[PBE+D3(BJ)] Sn5S3Se7 [Cm, #8]: cell volume per atom = 24.7 A^3/atom
[PET-MAD-S 1.6+D3(BJ) (machine-learned potential)] Ga2SeS [P3m1, #156]: cell volume per atom = 22.8 A^3/atom
[r²SCAN] Hf2NbTi2C5 [Imm2, #44]: cell volume per atom = 11.3 A^3/atom
[SevenNet-l3i5 (machine-learned potential)] GeSiO4 [P-421m, #113]: cell volume per atom = 8.8 A^3/atom
[GGA-PBE] SiO2 [I-4, #82]: cell volume per atom = 16.6 A^3/atom; vs observed: SiO2 (P3221): volume = 12.55 Å³/atom (diffraction)
[GGA-PBEsol] HfPdSi [Pnma, #62]: cell volume per atom = 15.7 A^3/atom; vs observed: volume = 16.05 Å³/atom (diffraction)
[PET-OMat-S (machine-learned potential)] NbB2 [Cmmm, #65]: cell volume per atom = 9.3 A^3/atom
[SevenNet-0 (machine-learned potential)] RuPt3 [Imm2]: cell volume per atom = 15.3 A^3/atom
[LDA] zinc-blende CdSe [F-43m]: cell volume per atom = 27.4 A^3/atom; vs observed: CdSe (P63mc): volume = 28.05 Å³/atom (diffraction)
[GGA-PBE] HfTiGe2 [Amm2, #38]: cell volume per atom = 17.7 A^3/atom
[PET-OMat-S (machine-learned potential)] Pt2GeSi [Pmn21, #31]: cell volume per atom = 16.1 A^3/atom
[rigid-ion Morse (force field)] Ge3SiO8 [P2/m, #10]: cell volume per atom = 9.1 A^3/atom
[r²SCAN] InAlPAs [Pmm2, #25]: cell volume per atom = 24.2 A^3/atom
[GGA-PBEsol] In [I4/mmm]: cell volume per atom = 25.6 A^3/atom; vs observed: volume = 26.02 Å³/atom (diffraction)
[PET-MAD-S 1.6 (machine-learned potential)] HfTa2NbO8 [Imm2]: cell volume per atom = 11.9 A^3/atom
[r²SCAN] Ag2LiZn [P4/mmm, #123]: cell volume per atom = 15.3 A^3/atom